| formula | space group | case | method | WF [eV] | measured |
|---|---|---|---|---|---|
| cubic yttrium dodecaboride (YB₁₂) | Fm-3m, #225 | (331)-oriented surface | r2SCAN | 3.90 | YB12 (Fm-3m): work function 4.59 eV (298 K) |
| hexagonal Th-Al compound ThAl₃ | P6₃/mmc, #194 | (30-31)-oriented surface | PBEsol | 3.74 | - |
| BaRhAs2 | Cmcm | (010) surface | r2SCAN+rVV10 | 4.34 | - |
| orthorhombic Ag-Au compound Ag₃Au₄ | Immm, #71 | (015)-oriented surface | r2SCAN | 4.76 | - |
| tetragonal zirconium copper germanide (Zr₄CuGe) | I422, #97 | (310)-oriented surface | r2SCAN | 3.76 | - |
| MnP-type iridium monosilicide | - | (001)-oriented surface | LDA | 4.97 | IrSi (Pnma): work function 5.08 eV (photoemission in UHV) |
| orthorhombic Ce-Rh-Zn compound CeRhZn₂ | Cmcm, #63 | (111)-oriented surface | r2SCAN | 3.17 | - |
| Sm2CoC | Immm | (001) surface | r2SCAN | 3.19 | - |